Simulation summary

crystal  symmetry  method  volume per atom [Å³ per atom]  expt.
lead bismuth telluride (Pb3Bi2Te6)  R-3m  r2SCAN+rVV10  34.5  -
calcium magnesium silicide (Ca3Mg4Si4)  Immm  r2SCAN  21.9  -
AcPtBi  P63mc  r2SCAN  28.7  -
SrAc2Te2Se  Immm  r2SCAN+rVV10  34.9  -
rubidium tin phosphide (RbSnP)  P6_3mc  r2SCAN+rVV10  30.9  -
PON  P2_12_12_1  HSE06  12.5  -
KPN2  I-42d  r2SCAN  12.4  -
zirconium niobium molybdenum carbide (Zr2NbMoC4)  P-6m2  r2SCAN  11.8  -
potassium copper molybdenum oxide (K3CuMo2O8)  C2  r2SCAN  16.9  -
Li9Y intermetallic  R-3m  r2SCAN  23.2  -
WNb2HTe6  Cm  r2SCAN  25.2  -
SnBrF  P4/nmm  r2SCAN+rVV10  21.3  -
sodium lead oxide (Na2Pb2O3)  I2_13  r2SCAN  17.3  -
nickel tantalum telluride (Ni2TaTe2)  C2/m  r2SCAN+rVV10  19.5  Ni2TaTe2 (Pnma): volume 19.68 Å³/atom (diffraction)
niobium phosphide (NbP)  Fm-3m  r2SCAN  16.2  -
thorium osmium phosphide (ThOs4P12)  Im-3  r2SCAN  15.6  -
cesium lithium yttrium hydride (Cs2LiYH6)  Fm-3m  r2SCAN+rVV10  17.8  -
barium silicide (Ba2Si)  Pnma  r2SCAN+rVV10  37.8  -
MgCuSn  P4/nmm  r2SCAN  19.3  MgCuSn (F-43m): volume 20.09 Å³/atom (diffraction)
nickel manganese sulfide (NiMn4S5)  I4/m  r2SCAN+rVV10  16.3  -
Ag2HgI4  I-4  r2SCAN+rVV10  36.3  volume 36.01 Å³/atom (diffraction)
L12 SnMg3  -  r2SCAN  22.1  -
scandium thorium tantalum oxide (ScTh2TaO8)  P2  r2SCAN  13.3  -
La3Mg intermetallic  Pm-3m  r2SCAN  33.9  -
CsSH  I4/m  r2SCAN+rVV10  25.2  -
LaAsS  Pnma  r2SCAN  24.0  -
hafnium zinc hydride (Hf2ZnH2)  I4/mmm  r2SCAN  12.3  -
LiMgGa  Pnma  r2SCAN  17.5  -
lithium vanadium oxide (Li2VO2)  P-3m1  r2SCAN  8.6  -
Cs2Li6SeS3  Cm  r2SCAN+rVV10  22.2  -
Mg2Pd5Hg2Cd intermetallic  P4/mmm  r2SCAN  16.6  -
WAlB  Cmcm  r2SCAN  11.5  -